4H-tin(IV) selenide by r2SCAN+rVV10 => maximum phonon frequency 259 1/cm, phonon band centre 138 1/cm, Debye characteristic temperature from the first moment of the phonon spectrum 264 K, largest gap in the phonon spectrum 0 1/cm, energy of zero-point lattice vibrations 25.6 meV atom⁻¹, specific heat c_v at 298 K 0.259 J/g·K [experiment: SnSe2 (1T, CdI2-type, P-3m1): Debye temperature = 180 K (powder, calorimetric, low-temperature heat capacity)]
C16H6O10Ti2 in I4_122, no. 98 by r2SCAN+rVV10 => maximum phonon frequency 3209 1/cm, phonon band centre 888 1/cm, Debye characteristic temperature from the first moment of the phonon spectrum 1703 K, largest gap in the phonon spectrum 1537 1/cm, energy of zero-point lattice vibrations 165.1 meV atom⁻¹, specific heat c_v at 298 K 0.840 J/g·K
NaO3 in Imm2 by r²SCAN => maximum phonon frequency 1101 1/cm, phonon band centre 347 1/cm, Debye characteristic temperature from the first moment of the phonon spectrum 666 K, largest gap in the phonon spectrum 373 1/cm, energy of zero-point lattice vibrations 64.6 meV atom⁻¹, specific heat c_v at 298 K 1.09 J/g·K
manganese(II) antimonate (MnSb2O6) in P-31m, no. 162 by r2SCAN+U => maximum phonon frequency 690 1/cm, frequency of the uppermost LO branch as q → 0 688 1/cm, phonon band centre 386 1/cm, Debye characteristic temperature from the first moment of the phonon spectrum 741 K, largest gap in the phonon spectrum 68 1/cm, energy of zero-point lattice vibrations 71.8 meV atom⁻¹
Ba2Cu2CoO2S2 in I4/mmm, no. 139 by r²SCAN => maximum phonon frequency 557 1/cm, frequency of the uppermost LO branch as q → 0 496 1/cm, phonon band centre 186 1/cm, Debye characteristic temperature from the first moment of the phonon spectrum 357 K, largest gap in the phonon spectrum 0 1/cm, energy of zero-point lattice vibrations 34.7 meV atom⁻¹
YPt2B in P6222 by r²SCAN (remark: may be too low, without LO-TO splitting) => maximum phonon frequency 698 1/cm
Sr2Ca(BO3)2 in C2/m, no. 12 by r²SCAN => maximum phonon frequency 1377 1/cm, frequency of the uppermost LO branch as q → 0 1377 1/cm, phonon band centre 458 1/cm, Debye characteristic temperature from the first moment of the phonon spectrum 878 K, largest gap in the phonon spectrum 251 1/cm, energy of zero-point lattice vibrations 85.1 meV atom⁻¹
Pt2In3 in P-3m1, no. 164 by r²SCAN => maximum phonon frequency 188 1/cm, phonon band centre 109 1/cm, Debye characteristic temperature from the first moment of the phonon spectrum 210 K, largest gap in the phonon spectrum 0 1/cm, energy of zero-point lattice vibrations 20.3 meV atom⁻¹, specific heat c_v at 298 K 0.165 J/g·K
RbVSe2 in Fddd, no. 70 by r2SCAN+rVV10 => maximum phonon frequency 347 1/cm, frequency of the uppermost LO branch as q → 0 347 1/cm, phonon band centre 141 1/cm, Debye characteristic temperature from the first moment of the phonon spectrum 271 K, largest gap in the phonon spectrum 42 1/cm, energy of zero-point lattice vibrations 26.3 meV atom⁻¹
MgCr2Te4 in Fd-3m, no. 227 by r2SCAN+rVV10 (remark: may be too low, without LO-TO splitting) => maximum phonon frequency 270 1/cm
LiLa4CuO8 in Cmmm by r²SCAN => maximum phonon frequency 742 1/cm, frequency of the uppermost LO branch as q → 0 733 1/cm, phonon band centre 290 1/cm, Debye characteristic temperature from the first moment of the phonon spectrum 556 K, largest gap in the phonon spectrum 0 1/cm, energy of zero-point lattice vibrations 53.9 meV atom⁻¹
BaSr2O3 in Immm, no. 71 by r²SCAN => maximum phonon frequency 455 1/cm, frequency of the uppermost LO branch as q → 0 455 1/cm, phonon band centre 198 1/cm, Debye characteristic temperature from the first moment of the phonon spectrum 380 K, largest gap in the phonon spectrum 0 1/cm, energy of zero-point lattice vibrations 36.9 meV atom⁻¹
AgV2O6 in P-1, no. 2 by r²SCAN => maximum phonon frequency 889 1/cm, phonon band centre 382 1/cm, Debye characteristic temperature from the first moment of the phonon spectrum 733 K, largest gap in the phonon spectrum 9 1/cm, energy of zero-point lattice vibrations 71.0 meV atom⁻¹, specific heat c_v at 298 K 0.545 J/g·K
EuFe2P2 in I4/mmm, no. 139 by r²SCAN (remark: may be too low, without LO-TO splitting) => maximum phonon frequency 374 1/cm
InGa3N4 in P3m1, no. 156 by r²SCAN => maximum phonon frequency 735 1/cm, frequency of the uppermost LO branch as q → 0 735 1/cm, phonon band centre 391 1/cm, Debye characteristic temperature from the first moment of the phonon spectrum 750 K, largest gap in the phonon spectrum 180 1/cm, energy of zero-point lattice vibrations 72.8 meV atom⁻¹
SrAu2P4 in Fddd, no. 70 by r²SCAN => maximum phonon frequency 453 1/cm, phonon band centre 205 1/cm, Debye characteristic temperature from the first moment of the phonon spectrum 394 K, largest gap in the phonon spectrum 59 1/cm, energy of zero-point lattice vibrations 38.2 meV atom⁻¹, specific heat c_v at 298 K 0.258 J/g·K
cristobalite-type boron orthophosphate by r²SCAN => maximum phonon frequency 1273 1/cm, frequency of the uppermost LO branch as q → 0 1273 1/cm, phonon band centre 650 1/cm, Debye characteristic temperature from the first moment of the phonon spectrum 1247 K, largest gap in the phonon spectrum 115 1/cm, energy of zero-point lattice vibrations 120.9 meV atom⁻¹
ZrSnSe4 in Imm2, no. 44 by r2SCAN+rVV10 => maximum phonon frequency 304 1/cm, frequency of the uppermost LO branch as q → 0 298 1/cm, phonon band centre 138 1/cm, Debye characteristic temperature from the first moment of the phonon spectrum 264 K, largest gap in the phonon spectrum 49 1/cm, energy of zero-point lattice vibrations 25.6 meV atom⁻¹
Al2WO6 in P-31m, no. 162 by r²SCAN => maximum phonon frequency 893 1/cm, phonon band centre 460 1/cm, Debye characteristic temperature from the first moment of the phonon spectrum 882 K, largest gap in the phonon spectrum 8 1/cm, energy of zero-point lattice vibrations 85.5 meV atom⁻¹, specific heat c_v at 298 K 0.450 J/g·K
NaBa2IO6 in Fm-3m by r²SCAN => maximum phonon frequency 736 1/cm, frequency of the uppermost LO branch as q → 0 734 1/cm, phonon band centre 319 1/cm, Debye characteristic temperature from the first moment of the phonon spectrum 611 K, largest gap in the phonon spectrum 143 1/cm, energy of zero-point lattice vibrations 59.3 meV atom⁻¹
Hg2BeTe3 in Cmc2_1, no. 36 by r2SCAN+rVV10 => maximum phonon frequency 454 1/cm, frequency of the uppermost LO branch as q → 0 450 1/cm, phonon band centre 146 1/cm, Debye characteristic temperature from the first moment of the phonon spectrum 279 K, largest gap in the phonon spectrum 251 1/cm, energy of zero-point lattice vibrations 27.1 meV atom⁻¹
Hf6Pt7Al16 in Fm-3m, no. 225 by r²SCAN => maximum phonon frequency 417 1/cm, phonon band centre 215 1/cm, Debye characteristic temperature from the first moment of the phonon spectrum 412 K, largest gap in the phonon spectrum 58 1/cm, energy of zero-point lattice vibrations 40.0 meV atom⁻¹, specific heat c_v at 298 K 0.227 J/g·K
CuGa5Se8 in P-42m, no. 111 by r²SCAN => maximum phonon frequency 286 1/cm, phonon band centre 158 1/cm, Debye characteristic temperature from the first moment of the phonon spectrum 303 K, largest gap in the phonon spectrum 8 1/cm, energy of zero-point lattice vibrations 29.4 meV atom⁻¹, specific heat c_v at 298 K 0.316 J/g·K
MnCoRhGe in F-43m, no. 216 by r²SCAN => maximum phonon frequency 279 1/cm, phonon band centre 192 1/cm, Debye characteristic temperature from the first moment of the phonon spectrum 368 K, largest gap in the phonon spectrum 27 1/cm, energy of zero-point lattice vibrations 35.6 meV atom⁻¹, specific heat c_v at 298 K 0.320 J/g·K